Calculated properties

compound & symmetry & case & theory & remark & result & lab value \\
\hline
YMn6Sn4Ge2 & P6/mmm & - & DFT-PBE & - & calculated density 8.029 g/cm³; mean nearest-neighbor separation 2.652 angstrom; a-axis length 5.344 angstrom; c 8.687 angstrom; Y-site bond length averaged over the 20 nearest neighbours 3.228 angstrom & a = 5.399, c = 8.68 Å (295 K, powder XRD) \\
wurtzite SnC & P63mc & - & PET-OMAD-S (machine-learned potential) & - & cell volume per atom 16 Å³/atom & - \\
Sn$_3$S$_5$Se & P3m1, No. 156 & -0.75% biaxial strain in the (0001) plane & PET-OMAD-S+D3(BJ) (machine-learned potential) & - & total energy per atom referenced to zero strain 1.070 meV per atom; average in-plane normal stress (+ tensile, − compressive) -1.086 GPa & - \\
ZnTi & P$\bar{6}$m2, No. 187 & - & DFT-PBE & doubtful: it includes the strain energy of another functional's geometry & ΔE relative to the CsCl-type structure 176.1 meV per atom & - \\